Simulation summary

formula; symmetry; method; formation energy [eV/atom]; measured
As1 Ir1 O3 Sc1 Sr2; #129; r²SCAN; -2.60; -
Al3 As5 Mg1 Si1; #20; r²SCAN; -0.53; -
SiNF; P63mc; r²SCAN+rVV10; -2.11; -
theta-CuAl2; I4/mcm; r²SCAN+rVV10; -0.15; formation enthalpy = -9.75 kcal/mol (298 K)
lithium beryllium tin telluride Li2BeSnTe4; #82; r²SCAN+rVV10; -0.62; -
Al1 In1 Mg1 O8 Zn4; #6; r²SCAN; -2.12; -
Hf7SiO16; P1; r²SCAN+rVV10; -3.68; -
sodium lithium antimonide NaLiSb2; #14; r²SCAN+rVV10; -0.43; -
Br2 Ni1 Pt1 S2; #166; r²SCAN+rVV10; -0.56; -
Ba2CuBi intermetallic; #225; r²SCAN+rVV10; -0.59; -
Y3Au3Sb4; I-43d; r²SCAN+rVV10; -0.94; -
Li2MgB4; R-3m; r²SCAN; -0.17; -
Al4CO4; Cmc21; r²SCAN; -2.51; formation enthalpy = -2303 kJ/mol, or -2.652 eV/atom (powder, 298.15 K, vapour pressure measurements)
cesium rubidium gold oxide Cs5Rb4AuO; #63; r²SCAN; -0.34; -
S1 Sb1 Se1 Tl1; #2; r²SCAN+rVV10; -0.39; -
RuIr2ZnGa2Ge2; Pnn2; GGA-PBEsol; -0.38; -
niobium selenide NbSe; #166; r²SCAN; -0.36; -
Fe1 O9 Re1 Sr3 V1; #99; r²SCAN; -2.60; -
Ge1 O1 S1; #24; r²SCAN; -1.01; -
Ba1 Cd1 Ge1 S4; #40; r²SCAN+rVV10; -1.21; -
PdCu5Zn6 intermetallic; #164; r²SCAN; -0.18; -
NiPb2 intermetallic; #136; GGA-PBEsol; 0.10; -
barium gallium telluride BaGa4Te7; #31; r²SCAN+rVV10; -0.68; -
F1 In2 O2; #73; r²SCAN+rVV10; -1.84; -